Simulation summary

Al1 Ho2 S1 (space group Cmcm) by r2SCAN+rVV10 → V/N 22.1 Å^3/atom
rhombohedral bismuth ferrite (space group R3c) by r2SCAN → V/N 12.4 Å^3/atom [expt.: volume = 12.47 Å³/atom (295 K, diffraction)]
N1 V1 Zr1 (space group P4/nmm) by r2SCAN → V/N 12.7 Å^3/atom
zirconium monobromide (space group R-3m) by r2SCAN+D4 → V/N 25.5 Å^3/atom [expt.: volume = 24.86 Å³/atom (diffraction)]
zinc-blende beryllium polonide (space group F-43m) by r2SCAN → V/N 25.3 Å^3/atom
Ba1 O4 Sr3 (space group Pm-3m) by HSE06 → V/N 18.2 Å^3/atom
Ce1 Si4 Th1 (space group I-4m2) by r2SCAN → V/N 20.4 Å^3/atom
Y2Bi (space group P4/nmm) by r2SCAN+rVV10 → V/N 29.4 Å^3/atom
C1 N3 Ti4 (space group Pm-3m) by r2SCAN → V/N 9.6 Å^3/atom
chalcopyrite BeGeP2 by HSE06 → V/N 17.4 Å^3/atom
S3 Sb4 (space group Pnma) by r2SCAN+D4 → V/N 31.4 Å^3/atom
cobalt(III) phosphate (space group Cc) by r2SCAN+U → V/N 15.5 Å^3/atom